Q: What does HSE06 hybrid DFT give for neutral interstitial F (Fᵢ) in monoclinic NbCaSi₂O₇ (No. 5) (33-atom supercell, referenced to the pure elements) (remark: doubtful: it includes the strain energy of another functional's geometry)?
A: The formation energy is -3.50 eV.

Task: estimate the LDA+U result for a neutral Co vacancy (V(Co)) in triclinic CoLaN₃ (No. 2) (periodic cell with 30 atoms).
Answer: net spin moment of the cell 5 μB and largest spin moment on one atom 1.544 μB

Q: What does HSE06 hybrid DFT give for monoclinic HgAg₂GeS₃Te (No. 8)?
A: The formation energy is -0.27 eV per atom.

Q: What does PET-OMAD-S+D3(BJ) (machine-learned potential) give for ScBiSb2S3Te3 (Pm)?
A: The volume is 25.9 Å³ per atom.

Q: What does PET-OMat-S (machine-learned potential) give for Ta replacing Si (Ta(Si)) (site 3 of 4) in trigonal HfSi₂C₃ (No. 156) (1 of 16 replaced)?
A: The substitution energy is 1.03 eV.

Q: What does MACE-MPA-0 (machine-learned potential) give for a neutral Mg vacancy (V(Mg)) (next to 12 Mg) in hexagonal SnYMg₁₄ (No. 187) (32-atom supercell, referenced to the pure elements)?
A: The formation energy is 0.84 eV.

Experimentally, MgB7 (Imma) has a band gap of 1.9 eV (single crystal, UV-vis spectroscopy).
Q: What does DFT-LDA give for monoclinic MgB₇ (No. 12)?
A: The calculated widest gap near the Fermi level is 1.451 eV and the calculated gap between filled and empty levels is 1.451 eV.

Measurements on undoped TaScBa2O6 (Fm-3m) find a band gap of 4.66 eV (powder, diffuse reflectance).
Task: estimate the HSE06 hybrid DFT result for a neutral Ba vacancy (V(Ba)) in tetragonal TaScBa₂O₆ (No. 123) (periodic cell with 30 atoms).
Answer: calculated widest gap near the Fermi level 1.465 eV, calculated gap between filled and empty levels 0.000 eV, net spin moment of the cell 2 μB and largest spin moment on one atom 0.318 μB

Q: What does r2SCAN meta-GGA give for Mo replacing Zr (Mo(Zr)) in cubic Ru₃ZrC (No. 221) (1 of 8 replaced)?
A: The density of states within about 0.4 eV of the Fermi level is 0.360 states/eV per atom.

Q: What does r²SCAN+rVV10 give for a (110)-oriented surface of orthorhombic CoMnO₄ (No. 74) (6.0-Å-thick slab)?
A: The largest spin moment on one atom is 2.623 μB.

Task: estimate the r2SCAN meta-GGA result for a (101̄0)-oriented surface of hexagonal CoTi₅ (No. 194) (4.7-Å-thick slab).
Answer: calculated band gap 0.00 eV

Task: estimate the GGA-PBEsol result for orthorhombic GaAlNi₈Fe₆ (No. 65).
Answer: bulk modulus 200 GPa